Computed values

Mg2Hg2TeSe3 (Pm) by WC → energy of mixing from MgHgTe2 and MgHgSe2 in the Pmn21 structure 22.00 meV/atom
PbSnSSe (P21/m), neutral S-on-Pb antisite, 32-atom cell by r²SCAN → mean outward shift of the defect site's first shell of neighbours 0.105 Å, largest shift of a host atom 0.515 Å
CsRb2LaF6 (C2/m), (010) surface, 10.5 Å film by vdW-DF3-opt1 → ionization potential 7.20 eV
Al3Pd2Sc3Si (P31m), neutral antisite Pd on the Sc sublattice (PdSc), 54-atom cell, chemical potentials of the pure elements by r2SCAN-L (remark: doubtful: it includes the strain energy of another functional's geometry) → formation energy 0.72 eV
Nb3N (Pnma), (100) facet, 13.7 Å thick layer by PET-MAD-S 1.6 (machine-learned potential) → surface energy 2.47 J/m²
Ni6Pt3Co5 (P3m1), Al replacing Ni (AlNi) (site 5 of 6), Al doping level: 4.17% by GGA-PBEsol → density of states within about 0.4 eV of the Fermi level 1.226 states/eV per atom, spin polarisation near the Fermi level -63.14 %, net spin moment of the cell 52.79 μB, largest spin moment on one atom 1.863 μB
CrPS3Te (C2/m), sheet, layer count 1 by LDA → mean electron effective mass 0.62 electron masses
Sn3Rh2 (P6_3/mmc) by HSE (remark: doubtful: it includes the strain energy of another functional's geometry) → formation energy -0.54 eV per atom
PtRh2V3 (P4/mmm), (110) facet, 7.6 Å thick layer by r²SCAN → work function 4.73 eV
ZrSe3 (P2_1/m) by rVV10 → lattice constant a 5.500 Å, lattice constant b 3.804 Å, lattice constant c 9.555 Å [expt.: a = 5.415, b = 3.753 Å (monoclinic quasi-1D ZrSe3, 300 K, powder XRD, on the paper's own axes)]
SrLa2Sn2 (P4/mbm), (100) surface, 4.5 Å film by AM05 → density of states within about 0.2 eV of the Fermi level 1.195 states/eV per atom
ZnHg2Mg3Te6 (P3m1), As replacing Te (AsTe) (next to 4 Hg), substituted fraction x = 1/18 by HSE → calculated widest gap near the Fermi level 0.837 eV, calculated gap between filled and empty levels 0.000 eV
HfY2N3 (I4/mmm), neutral Hf vacancy (VHf), supercell of 30 atoms by r²SCAN → mean outward shift of the defect site's first shell of neighbours 0.266 Å, largest shift of a host atom 0.311 Å
Pt5Co (P-62m) by r²SCAN → lattice constant a 4.756 Å, lattice constant c 4.549 Å, density 19.27 g/cm³, mean distance to the nearest neighbour 2.730 Å, shortest distance between two atoms 2.714 Å
La5PSe4 (I4/mmm), (001) facet, 15.0 Å thick layer by r2SCAN+rVV10 → density of states within about 0.2 eV of the Fermi level 0.481 states/eV per atom
AgRaSF (P4/nmm), Cd replacing Ag (CdAg), substituted fraction x = 1/8 by r2SCAN+rVV10 → substitution energy 0.71 eV
Y3MnAl3Si2 (P-62m), Sc substituting for Y, 1 in 9 by r²SCAN (remark: not the ground state; doubtful: it includes the strain energy of another functional's geometry) → substitution energy 0.20 eV
Sr4RhAg2, (110) film, about 13 Å thick (on the ordered crystal's own axes) by BEEF-vdW → density of states within about 0.2 eV of the Fermi level 0.681 states/eV per atom
MoTa3 (P4/nmm), (100) facet, 9.7 Å thick layer by HSE12s (remark: doubtful: it includes the strain energy of another functional's geometry) → surface energy 3.19 J/m²
SrI2 (R-3m) by HSE06+D3 → calculated band gap 4.81 eV
Sn4AuRb3 (Pmmn), (100) facet, 17.7 Å thick layer by LDA → calculated band gap 0.24 eV
wolframite-type MoNiO4, Au replacing Ni (AuNi), substituted fraction x = 1/4 by HSE (remark: not the ground state; doubtful) → calculated widest gap near the Fermi level 0.789 eV [expt.: undoped MoNiO4 (P2/c): band gap 1.7 eV (polycrystal, 295 K, optical reflectance edge)]
CuScSrTe3 (P2_1/m) by PET-OMAD-S (machine-learned potential) → shear modulus (Hill average) 22.57 GPa, Young's modulus (Hill average) 57.09 GPa, Poisson's ratio (Hill average) 0.265, longitudinal speed of sound in a polycrystal 3.500 km/s, transverse speed of sound in a polycrystal 1.980 km/s, elastic Debye temperature 216.3 K
AuCu2Zn (Pmm2), Ag substituting for Zn, 1 in 8 by HSE → substitution energy 0.51 eV